DFT results

| compound | symmetry | case | functional | remark | result | experiment |
|---|---|---|---|---|---|---|
| Nb3Co2Mg3 | P-62m | - | DFT (PBEsol) | without LO-TO splitting | highest zone-center phonon frequency 336 cm⁻¹ | - |
| YAlO2S | P4mm | - | PET-OMAD-S (machine-learned potential) | - | volume 14.4 Å³ per atom | - |
| Mo3Mn3Ir3SiGe2 | Imm2 | - | DFT (PBEsol) | doubtful | density of states within about 0.4 eV of the Fermi level 0.386 states/eV per atom; spin polarisation near the Fermi level 32.33 %; shear modulus (Hill average) 103.6 GPa; Young's modulus (Hill average) 273.5 GPa; highest zone-centre vibration of the computed cell 313.0 cm⁻¹; largest spin moment on one atom 2.624 μB | - |
| Sc2AgGa3 | Pmm2 | - | hybrid DFT (HSE06) | - | density of states within about 0.4 eV of the Fermi level 0.425 states/eV per atom | - |
| HfTiS2Se2 | C2/m | - | rVV10 | - | bulk modulus 38 GPa | - |
| InB3Sb4 | Cm | - | r²SCAN+D4+SOC | - | density of states within about 0.2 eV of the Fermi level 0.076 states/eV per atom | - |
| hexagonal GeSb4Te7 | P-3m1 | +0.8% [1-100] uniaxial strain | rVV10 | - | volume 33.2 Å³ per atom | - |
| Cu2YGaSe4 | I-42m | - | DFT (r2SCAN) | - | mean electron effective mass 0.66 electron masses | - |
| MgY2Al | Fm-3m | - | rSCAN | - | density of states within about 0.2 eV of the Fermi level 0.535 states/eV per atom; mean Fermi velocity 3.947 10⁵ m/s | - |
| GeSi2C3 | Cm | +1% (001) biaxial strain | GFN1-xTB (tight binding) | - | energy relative to the unstrained cell 2.757 meV/atom; mean in-plane stress, positive in tension 3.656 GPa | - |
| NiSi2 | Fm-3m | -1% (001) biaxial strain | r²SCAN+rVV10 | - | volume 12.9 Å³ per atom | unstrained NiSi2 (Fm-3m): volume = 13.17 Å³/atom (diffraction) |
| MgAg2SnSe3Te | Cm | - | hybrid DFT (HSE06) | - | calculated band gap 0.89 eV | - |
| Li2H6PtO6 | P-3 | -0.75% (0001) biaxial strain | HSE06+D3 | - | lattice constant a 5.271 Å; lattice constant c 4.482 Å; density 4.788 g/cm³; mean distance to the nearest neighbour 1.180 Å; shortest distance from H to its first shell of neighbours 0.972 Å; longest distance from H to its first shell of neighbours 0.972 Å | unstrained Li2H6PtO6 (P-3): a = 5.341 Å |
| T′-La2CuO4 | - | - | DFT (PBEsol) | - | density of states within about 0.2 eV of the Fermi level 0.132 states/eV per atom | - |
| ZrNi5 | Cmmm | constrained to the TiNi5 lattice | DFT (PBEsol) | - | lowest optical phonon at the zone centre (negative if imaginary) 165.9 cm⁻¹ | - |
| Ti2TaVC4 | P2/m | - | DFT (PBEsol) | without LO-TO splitting | highest zone-center phonon frequency 782 cm⁻¹ | - |
| CrB-type YGe | - | - | PET-OMAD-S (machine-learned potential) | - | bulk modulus 81 GPa | - |
| LiSc2TaO6 | R3 | +2.25% (0001) biaxial strain, out-of-plane dimension fixed | DD-RSH-CAM+SOC | - | calculated band gap 7.44 eV | - |
| Sc6Bi3SbTe2 | C2 | - | DFT (PBEsol) | doubtful: it relaxed to a cell whose proportions differ from the given one's by over 8% | formation energy -0.94 eV per atom | - |
| LiAl2TaO6 | Pnnm | - | DFT (r2SCAN) | - | lowest optical phonon at the zone centre (negative if imaginary) -285.1 cm⁻¹; mean electronic relative permittivity 3.715; long-wavelength refractive index (mean over directions) 1.927 | - |
| CaIr2Al3 | P4/mmm | - | HISS | - | calculated band gap 0.00 eV | - |
| stannite-type Cu2ZnGeS4 | - | +2.4% [001] uniaxial strain | DFT (PBEsol) | - | lowest optical phonon at the zone centre (negative if imaginary) 81.89 cm⁻¹ | - |
| HgSnS | P3m1 | - | DFT (PBEsol) | - | volume 24.7 Å³ per atom | - |
| BaSr2Ga3 | P-1 | - | WC | - | volume 33.9 Å³ per atom | - |